Simulation summary

1. GeCSi4N8 (R3m): PET-OMAD-S (machine-learned potential) elastic stiffness coefficient c44 94.77 GPa, Hill-averaged Poisson ratio 0.230, empirically predicted hardness HV 20.96 GPa, isotropic aggregate VP 9.589 km/s, transverse wave speed cT in a polycrystalline solid 5.676 km/s, Debye temperature ΘD from the average sound velocity 917.0 K
2. Al3As2Sb (P3m1), using the Al3P2Sb cell parameters: PET-MAD-S 1.6 (machine-learned potential) elastic stiffness coefficient c44 31.12 GPa, Hill-averaged Poisson ratio 0.315, isotropic aggregate VP 5.519 km/s, transverse wave speed cT in a polycrystalline solid 2.868 km/s, Debye temperature ΘD from the average sound velocity 334.7 K
3. AlBiHgTe4 (I-4): PET-OMAD-S (machine-learned potential) elastic stiffness coefficient c44 3.47 GPa
4. GaIn3Se3S (P3m1): PET-OMat-S+D3(BJ) (machine-learned potential) elastic stiffness coefficient c44 8.53 GPa
5. RuNi2Co2 (R-3m): PET-OMat-S (machine-learned potential) (remark: not the ground state) elastic stiffness coefficient c44 93.53 GPa, Hill-averaged Poisson ratio 0.268, isotropic aggregate VP 5.885 km/s, transverse wave speed cT in a polycrystalline solid 3.316 km/s, Debye temperature ΘD from the average sound velocity 484.9 K
6. Li9Si4 (P63/mmc): MACE-MPA-0 (machine-learned potential) elastic stiffness coefficient c44 20.29 GPa
7. Fe (Fm-3m): DFT-PBEsol (remark: doubtful) elastic stiffness coefficient c44 270.7 GPa, Hill-averaged Poisson ratio 0.250, isotropic aggregate VP 7.822 km/s, transverse wave speed cT in a polycrystalline solid 4.516 km/s, Debye temperature ΘD from the average sound velocity 696.3 K [lab value: Fe (Im-3m): Poisson's ratio = 0.29 (Armco iron), longitudinal speed of sound = 5950 m/s, or 5.95 km/s (polycrystal, electrolytic), Debye temperature = 470 K (compiled low-temperature limit); Fe (cubic): transverse speed of sound = 3.23 km/s (0 K)]
8. indium fluoride (R-3c): PET-OMat-S+D3(BJ) (machine-learned potential) elastic stiffness coefficient c44 37.41 GPa, Hill-averaged Poisson ratio 0.164, isotropic aggregate VP 3.336 km/s, transverse wave speed cT in a polycrystalline solid 2.116 km/s, Debye temperature ΘD from the average sound velocity 280.7 K
9. Al4Ga2NAs5 (P3m1): GFN1-xTB (tight binding) elastic stiffness coefficient c44 20.44 GPa
10. B2 rhodium aluminide (Pm-3m): revPBE elastic stiffness coefficient c44 105.8 GPa, Hill-averaged Poisson ratio 0.297, isotropic aggregate VP 6.244 km/s, transverse wave speed cT in a polycrystalline solid 3.358 km/s, Debye temperature ΘD from the average sound velocity 466.4 K
11. ordered SnS0.2Te0.8 (I4/mmm): AM05 elastic stiffness coefficient c44 16.00 GPa, Hill-averaged Poisson ratio 0.257, isotropic aggregate VP 3.753 km/s, transverse wave speed cT in a polycrystalline solid 2.145 km/s, Debye temperature ΘD from the average sound velocity 227.6 K
12. ScCu2N2I (I-4m2): SevenNet-l3i5 (machine-learned potential) elastic stiffness coefficient c44 19.57 GPa
13. NiPtRu2 (P-6m2): PET-OMat-S (machine-learned potential) elastic stiffness coefficient c44 82.72 GPa, Hill-averaged Poisson ratio 0.331, isotropic aggregate VP 5.347 km/s, transverse wave speed cT in a polycrystalline solid 2.687 km/s, Debye temperature ΘD from the average sound velocity 375.7 K
14. B2NP (P3m1): PET-OMat-S (machine-learned potential) elastic stiffness coefficient c44 162.8 GPa
15. ordered Ga0.5Al0.5As (P3m1): PET-MAD-S 1.6 (machine-learned potential) elastic stiffness coefficient c44 32.46 GPa, Hill-averaged Poisson ratio 0.252, empirically predicted hardness HV 6.051 GPa, isotropic aggregate VP 5.197 km/s, transverse wave speed cT in a polycrystalline solid 2.994 km/s, Debye temperature ΘD from the average sound velocity 348.6 K
16. Zn5MgTe6 (R3): SevenNet-0 (machine-learned potential) elastic stiffness coefficient c44 13.02 GPa